Simulation summary

GGA-PBEsol run on alpha-Ti, (11-20) face, 10.3 Å thick (remark: doubtful) finished: density of states within about 0.2 eV of the Fermi level = 1.181 states/eV per atom
GGA-PBEsol run on 1T-Li2MnO2, (0001) face, 15.7 Å thick finished: largest spin moment on one atom = 4.419 μB
GGA-PBEsol run on TiCrSb2 [P-3m1], (10-10) face, 14.0 Å thick finished: work function = 4.8 eV
GGA-PBEsol run on gamma-Ni, (001) face, 13.9 Å thick finished: density of states within about 0.2 eV of the Fermi level = 1.689 states/eV per atom, spin polarisation near the Fermi level = -79.84 %, largest spin moment on one atom = 0.708 μB
GGA-PBE run on W2MoGeSi5 [Cm], (010) face, 9.2 Å thick finished: work function = 4.3 eV
GGA-PBEsol run on Al2NP [P3m1], neutral P vacancy defect (VP), biaxially strained by -2% in the (0001) plane (ordered-cell indices), supercell of 36 atoms finished: mean outward shift of the defect site's first shell of neighbours = -0.208 Å, largest shift of a host atom = 0.332 Å
GGA-PBEsol run on Al6As3PSb2 [C2] finished: mean distance from As to its 4 nearest neighbours = 2.482 Å, mean distance from P to its 4 nearest neighbours = 2.412 Å
GGA-PBEsol run on Zn4Te2SeS [P-42m] finished: mean electron effective mass = 0.10 m_e
GGA-PBEsol run on Zr3Ga2 [P4/mbm], (100) face, 7.3 Å thick finished: work function = 3.8 eV
PW91 run on CoNiTi2O6 [R3], neutral Ti vacancy defect (VTi) (site 2 of 2), cell size N_atoms = 40 (remark: not the ground state) finished: net spin moment of the cell = 20 μB, largest spin moment on one atom = 2.753 μB
GFN1-xTB (tight binding) run on GaAl5P5As [Cm] finished: bulk modulus = 69 GPa
r2SCAN+D3(BJ) run on PbSnI6 [R3], two-dimensional crystal, 2 ML finished: computed smallest direct gap = 1.140 eV
r²SCAN run on GeSi3 [P3m1], (11-20) surface, 7.7 Å film, hydrogen-capped finished: ionization energy = 5.0 eV
GGA-PBEsol run on VSiGe [F222] finished: density of states within about 0.4 eV of the Fermi level = 0.548 states/eV per atom
r2SCAN+rVV10 run on Ge4SSe2Te [Pm], substitutional I impurity at the Se site (ISe) (site 1 of 2), substitution level 1/8 (remark: doubtful: it includes the strain energy of another functional's geometry) finished: substitution energy = 0.9 eV
r²SCAN run on Ba3ZrHf2O9 [P4/mmm], neutral Ba vacancy defect (VBa) (site 1 of 2), cell size N_atoms = 30 (remark: doubtful) finished: net spin moment of the cell = 2 μB
RPBE run on TaNb3C4 [P-6m2], neutral Ta vacancy, 32-atom cell, from the pure elements (remark: doubtful: it includes the strain energy of another functional's geometry) finished: formation energy = 4.2 eV
MACE-MPA-0 (machine-learned potential) run on ScGaIn2O6 [R3] finished: formation energy = -2.2 eV/atom
PBE+D3(BJ) run on In2Ga2Se3Te [P3m1], Ge substituting for Ga (site 1 of 2), 25% Ge finished: lattice constant a = 4.005 Å, lattice constant c = 16.50 Å, mean distance from the doped site to its 4 nearest neighbours = 2.585 Å, change in volume per atom = 1.318 %
GGA-PBEsol run on K4IrO4 [I4/m], (100) surface, 11.7 Å film finished: largest spin moment on one atom = 1.104 μB
GFN1-xTB (tight binding) run on MoS2 [Cm] (remark: doubtful: it relaxed to a cell whose proportions differ from the given one's by over 8%) finished: computed band gap = 1.0 eV
DFT-LDA run on BiSbTe3 [C2/m], two-dimensional crystal, 1 ML finished: electron affinity = 4.5 eV
GGA-PBEsol run on AuIn [P4/mmm], (110) face, 7.8 Å thick (remark: doubtful) finished: density of states within about 0.2 eV of the Fermi level = 0.312 states/eV per atom
HSE run on wurtzite CdS [P6_3mc], (11-20) face, 8.4 Å thick finished: ionization energy = 6.8 eV; vs lab value: CdS (P63mc): ionisation energy = 7.26 eV (photoemission)
r²SCAN run on Ca10ZnCdO12 [C2/m] (remark: doubtful) finished: hole mass (harmonic mean over directions) = 1.443 m_e
GGA-PBEsol run on SrMn2As2 [P-3m1], (11-20) face, 7.9 Å thick (remark: not the ground state) finished: mean distance to the nearest neighbour = 2.499 Å, distance between the film's outermost nuclei = 6.329 Å, shortest distance between two atoms = 2.359 Å
GGA-PBE run on In4AlN2Sb3 [Cm], Te substituting for Sb (next to 4 In), 1 in 9 finished: substitution energy = -0.6 eV
PBE+D3 run on Mg3Zn2O5 [I4/mmm], Bi substituting for Mg (site 1 of 2), 1 in 15 (remark: doubtful: it includes the strain energy of another functional's geometry) finished: substitution energy = 6.8 eV
DFT-LDA run on HfZrC2 [P4/mmm], (110) face, 7.0 Å thick finished: work function = 3.9 eV
PBE+D3(BJ) run on InBr3 [C2/m], two-dimensional crystal, 2 ML finished: ionization energy = 7.2 eV
DFT-LDA run on TiMoN2 [P-6m2], neutral Ti vacancy, 36-atom cell finished: mean outward shift of the defect site's first shell of neighbours = 0.084 Å, largest shift of a host atom = 0.087 Å
GGA-PBEsol run on Ga3AlN4 [Pm] finished: lattice constant a = 5.141 Å, lattice constant b = 3.164 Å, lattice constant c = 5.477 Å, density = 5.446 g/cm³, mean distance to the nearest neighbour = 1.918 Å, β of the conventional cell = 90.04 °